First-principles data

double perovskite strontium magnesium tungstate (I4/m), +1.6% [001] uniaxial strain, lateral dimensions fixed; DFT-PBE; electron effective mass 1.32 m_0
Nb2Ta3Ru3 (R-3m); BLYP; electronic density of states near the Fermi level (within about 0.2 eV) 1.040 states/eV per atom
3R-molybdenum disulfide (R3m), (0001) plane strained biaxially by -1%; PET-MAD-S 1.6+D3(BJ) (machine-learned potential); cell volume per atom 17.5 Å³/atom [experiment: unstrained MoS2 (R3m): volume 17.73 Å³/atom (diffraction)]
CsAu3O2 (P-3m1), on the lattice of CsAg3O2; PET-MAD-S 1.6 (machine-learned potential) (remark: without LO-TO splitting); highest Γ-point phonon frequency 547 cm^-1
rhombohedral perovskite cesium germanium iodide; PET-MAD-S 1.6+D3(BJ) (machine-learned potential); cell volume per atom 42.3 Å³/atom [experiment: volume 42.79 Å³/atom (293 K, diffraction)]
Ni7Al2Ge2 (P-6m2); DFT (LDA); electronic density of states near the Fermi level (within about 0.4 eV) 0.514 states/eV per atom
Pb3HfSn2O9 (Cmmm); DFT-PBEsol (remark: doubtful); electron effective mass 0.30 m_0
Al5Sb4As (R3m); PBE+D3(BJ); directionally averaged hole effective mass (harmonic mean) 0.193 m_0
KLaBiTaO6 (P4mm); HSEsol; theoretical minimum direct band gap 2.805 eV
Ba2BiNbO6 (Fm-3m); DFT (LDA); ΔH_f -2.83 eV/atom
Al3ScN4 (P-43m), +1.6% uniaxial strain along [110]; DFT-PBEsol; theoretical band gap 3.09 eV
HfZrTiN3 (I4mm); DFT-PBE (remark: doubtful: it includes the strain energy of another functional's geometry); ΔH_f -1.71 eV/atom
Mn5NiSnGe (Amm2); BLYP; magnetic moment 1.11 Bohr magnetons per atom
VMoZn6 (P4/mmm), (100) plane strained biaxially by +0.8%; vdW-DF; electronic density of states near the Fermi level (within about 0.2 eV) 0.361 states/eV per atom; total energy per atom referenced to zero strain 1.169 meV/atom; mean biaxial stress (tension positive) 1.541 GPa
RuCo3Si8 (Cmmm), (001) plane strained biaxially by -0.75%; MACE-MPA-0 (machine-learned potential); total energy per atom referenced to zero strain 1.169 meV/atom; mean biaxial stress (tension positive) -1.881 GPa
FeBiO3 (R3c); DFT-PBEsol (remark: not the ground state); magnetic moment 0.64 Bohr magnetons per atom [experiment: FeBiO3 (perovskite): saturation moment per atom 0.01 μB (in a saturating field, 5 K, weak ferromagnetism of canted antiferromagnet, epitaxial film, SQUID magnetometry)]